Simulation summary

Within SevenNet-l3i5+D3(BJ) (machine-learned potential), MgTiO3 (C2/m, No. 12) is found to have a V/N of 10 Å3/atom. When MgTiO3 (R-3) is measured, the volume is 10.25 Å³/atom (diffraction).
Within MACE-MPA-0+D3(BJ) (machine-learned potential), ordered Cd0.5Zn0.5O (P3m1, No. 156) is found to have a V/N of 14 Å3/atom.
CdZnSe2 (P3m1) was studied in PBEsol, where its V/N equals 25 Å3/atom.
WHfSe4 (P1, No. 1) was studied in rev-vdW-DF2, where its V/N equals 22 Å3/atom.
Within PET-OMat-S (machine-learned potential), ordered Ta0.25Nb0.75C (R-3m, No. 166) is found to have a V/N of 11 Å3/atom.
Within CHGNet 0.3.0 (machine-learned potential), rutile VO2 (P42/mnm) (remark: doubtful: it relaxed to a cell whose proportions differ from the given one's by over 8%) is found to have a V/N of 10 Å3/atom. Experiment gives it a volume of 9.77 Å³/atom (diffraction).
AsSbSTe2 (C2/m, No. 12) was studied in PET-MAD-S 1.6 (machine-learned potential), where its V/N equals 29 Å3/atom.
Ba3Ti2SnO9 (Cmmm, No. 65) was studied in PBE+U, where its V/N equals 14 Å3/atom.
Bi2O2Te (Fmmm, No. 69) was studied in PBEsol, where its V/N equals 20 Å3/atom.
Within GFN1-xTB (tight binding), Ge (Ia-3, No. 206) is found to have a V/N of 23 Å3/atom. Measurements on Ge (Fd-3m) find a volume of 22.64 Å³/atom (298 K, diffraction).
Within r2SCAN, Sr2CaMgF8 (I4/mmm) is found to have a V/N of 14 Å3/atom.
ordered CdS0.5Se0.5 (P3m1, No. 156) was studied in PBE, where its V/N equals 28 Å3/atom.